triclinic cesium copper oxide (Cs₃CuO₃) (space group P1̄, no. 2), spin polarization neglected | r²SCAN | formation energy per atom: -1.15 eV atom⁻¹
ZnSO4 (space group P3121) | r²SCAN | formation energy per atom: -1.56 eV atom⁻¹ [measured: ZnSO4 (Pnma): formation enthalpy -978.55 kJ/mol, or -1.6903 eV/atom (298 K)]
orthorhombic calcium mercury nitride (Ca₃HgN) (space group Cmcm, no. 63) | r²SCAN | mass density: 4.67 g/cc | ΔE vs. competing phases: 77 meV atom⁻¹ | cohesive energy Ec: 3.01 eV atom⁻¹ | D(EF): 0.45 per eV per atom
PbFCl-type BiOBr | r²SCAN+rVV10 | mass density: 8.05 g/cc | ΔE vs. competing phases: -89 meV atom⁻¹ [measured: density 8.082 g/cm³ (tetragonal, E0_1 type)]
orthorhombic SiS₂ (space group Pnma, no. 62) | HSEsol | formation energy per atom: -0.69 eV atom⁻¹ [measured: SiS2 (Ibam): formation enthalpy -250.6 kJ/mol, or -0.8658 eV/atom (298 K)]
tetragonal cesium lithium mercury chloride (CsLiHgCl₄) (space group I4̄, no. 82) | HSEsol | atomic volume: 33.2 Å³/atom
KTiMnH7 (space group C2/m) | GGA-PBE | atomic volume: 9.1 Å³/atom
W2B (space group Pnma) | GGA-PBE | total magnetic moment per atom: 0.00 μ_B/atom
KZnBi2 (space group I4/mmm) | r²SCAN | mass density: 6.49 g/cc | cohesive energy Ec: 1.95 eV atom⁻¹ | D(EF): 0.31 per eV per atom
Li2HgO2 (space group I4/mmm) | GGA-PBE | atomic volume: 14.7 Å³/atom
D019 LaAl₃ | r²SCAN | formation energy per atom: -0.48 eV atom⁻¹ [measured: formation enthalpy -176 kJ/mol (powder, direct calorimetry)]
alpha-BeSO₄ | AFQMC on cohesion (with the RPA's size correction) | E_coh (AFQMC): 4.92 eV atom⁻¹ | correlation fraction of the cohesive energy (E_coh^corr/E_coh): 39 %
tetragonal cesium rubidium iron fluoride (Cs₄Rb₃Fe₂F₁₁) (space group I4mm, no. 107) | r²SCAN+U | largest atomic magnetic moment: 3.43 μB | spontaneous magnetization: 0.00 T
triclinic sodium ruthenium oxide (NaRu₂O₄) (space group P1̄, no. 2) | r²SCAN+rVV10 | mass density: 5.75 g/cc | cohesive energy Ec: 4.98 eV atom⁻¹
trigonal sodium copper manganese sulfide (NaCuMnS₂) (space group P3m1, no. 156) | r²SCAN | maximum spin polarization of the current over all directions: 0.0 % | largest altermagnetic band splitting: 0.00 eV | average altermagnetic spin splitting: 0.000 eV
Y(BH4)Br2 (space group I222) | r²SCAN+rVV10 | mass density: 3.29 g/cc | cohesive energy Ec: 3.78 eV atom⁻¹
hexagonal NaHCl₂ (space group P6₃/mmc, no. 194) | rev-vdW-DF2 | mass density: 1.67 g/cc | ΔE vs. competing phases: 154 meV atom⁻¹
orthorhombic magnesium niobium iodide (MgNbI₆) (space group F222, no. 22) | r²SCAN+rVV10 | atomic volume: 36.4 Å³/atom
hematite (Fe₂O₃) | r²SCAN | formation energy per atom: -1.69 eV atom⁻¹ [measured: formation enthalpy -824.2 kJ/mol (α, 298 K)]
Ag6ZrF14 (space group C2/m) | r²SCAN | total magnetic moment per atom: 0.00 μ_B/atom
tetragonal aluminum chromium sulfide (Al₂CrS₄) (space group I4̄, no. 82) | r²SCAN | total magnetic moment per atom: 0.00 μ_B/atom
monoclinic Cd(OH)F·2H₂O (space group Cm, no. 8) | HSE | theoretical band gap: 4.71 eV
rhombohedral molybdenum fluoride (MoF₃) (space group R3̄, no. 148) | r²SCAN+U | atomic volume: 15.0 Å³/atom [measured: MoF3 (Pm-3m): volume 14.81 Å³/atom (diffraction)]
monoclinic Mg₄TiSiO₈ (space group P2₁/m, no. 11) | r²SCANh | theoretical band gap: 6.09 eV